Computed values

We ran r²SCAN+rVV10 on Sn2H2Cl4 (P2_1/c, No. 14) and found that its computed smallest direct gap is 3.676 eV.
When Ra2Sr2SiGe (P-4m2) is calculated with HSE06, the computed smallest direct gap is 0.376 eV.
We ran r²SCAN+D3(BJ) on C8H26Al2N4 (P-1, No. 2) (pressurized to 3 GPa) and found that its computed smallest direct gap is 4.360 eV.
When ZnGa2SiO6 (P-6m2, No. 187) (pressurized to 8 GPa) is calculated with HSE06, the computed smallest direct gap is 0.384 eV.
We ran SCAN0 on Rb3SbO4 (Imm2, No. 44) and found that its computed smallest direct gap is 5.001 eV.
When C16H12S2 (P2_1, No. 4) is calculated with SCC-DFTB+LJ (tight binding), the computed smallest direct gap is 2.663 eV.
When HfTi2SiO8 (Pmmn, No. 59) is calculated with HSE06, the computed smallest direct gap is 3.331 eV and the median optical excitation energy is 8.429 eV.
We ran GW (G0W0 from r²SCAN) on calcium thioaluminate (I422, No. 97) (uniaxial [100] strain of +1.6%, laterally clamped) and found that its computed smallest direct gap is 5.638 eV. Measurements on CaAl2S4 (Fddd) find an optical gap of 4.83 eV (at 13 K, by optical absorption, on a single crystal).